DFT results

VCoSi (110) (space group F-43m) (9.5-Å-thick slab) was studied in DFT-r2SCAN, where its E_vac − E_VBM equals 4.5 eV.
Sb on the Te site (Sb(Te)) in In3GaTeSe3 (space group P3m1) (1 out of 4) was studied in PBE+D3(BJ) (remark: doubtful: the moment doesn't fit the electron count, so bands are partly filled on this k-mesh), where its total spin magnetic moment of the cell equals 0.555 μ_B and its largest local magnetic moment (spin contribution) equals 0.043 μ_B.
Within DFT (LDA), AlSc2N3 (001) (space group I4/mmm) (19.6-Å-thick slab) (remark: doubtful: it includes the strain energy of another functional's geometry) is found to have a surface energy γ of 1.2 J/m^2.
In experiments on SiO2 (amorphous), the ionisation energy is 9.4 eV. Within r2SCAN+D3(BJ)-ATM, a (001) slab of stishovite (silicon(IV) oxide) (space group P42/mnm) (8.1-Å-thick slab) is found to have an E_vac − E_VBM of 7.1 eV.
Experiment gives Mo (bcc, Im-3m) a mean surface energy of 2.2 J/m². Within DFT-PBEsol, bcc molybdenum (001) (9.4-Å-thick slab) is found to have a surface energy γ of 3.5 J/m^2.
Within LAK, Ga3N2As (space group P3m1) is found to have a density of states within about 0.4 eV of the Fermi energy of 0.077 states/eV per atom.
La3In4Ga (space group I4/mcm) was studied in optB88-vdW, where its density of states within about 0.4 eV of the Fermi energy equals 0.728 states/eV per atom.
When the (0001) surface of Co (P63/mmc) is measured, the work function is 5.1 eV (hcp, (0001) face, 300 K, photoemission). Within DFT-PBEsol, hcp cobalt metal (0001) (space group P63/mmc) (11.9-Å-thick slab) is found to have a workfunction of 5.2 eV.
A (111)-oriented film of elemental iron (ca. 7 Å thick) was studied in DFT-PBEsol, where its lattice parameter a equals 3.942 Å, its avg. NN distance r_NN equals 2.334 Å and its out-of-plane distance between the outermost atoms equals 6.191 Å.
Within PET-OMAD-S (machine-learned potential), Cd2STe (space group R3m) is found to have a formation energy from the elements of -0.5 eV per atom.
Within r2SCAN+D3(BJ), PtSeTe (space group P-3m1) (remark: doubtful) is found to have a density of states within about 0.4 eV of the Fermi energy of 0.317 states/eV per atom.
Within DFT-PBEsol, Sb on the Te site (Sb(Te)) in a sheet of tungsten(IV) telluride (in-plane strain ε_xx = ε_yy = +1%, 7.14% Sb) (remark: doubtful) is found to have a workfunction of 4.8 eV.
Within PBE+D3(BJ), MgZn3Te4 (space group P63mc) (remark: doubtful: it includes the strain energy of another functional's geometry) is found to have a formation energy from the elements of -0.5 eV per atom.
Within PET-OMAD-S (machine-learned potential), Cd2SSe (11-20) (space group R-3m) (4.0-Å-thick slab) is found to have a surface energy γ of 0.4 J/m^2.
Within DFT (LDA), FeB-type titanium monosilicide (001) (space group Pnma) (12.3-Å-thick slab) is found to have an avg. NN distance r_NN of 2.431 Å, a film thickness t from the outermost nuclear positions of 11.49 Å and a minimum nearest-neighbour distance of 2.352 Å.
TiMg (110) (space group Pm-3m) (9.4-Å-thick slab) was studied in DFT-PBE, where its computed energy gap equals 0.0 eV.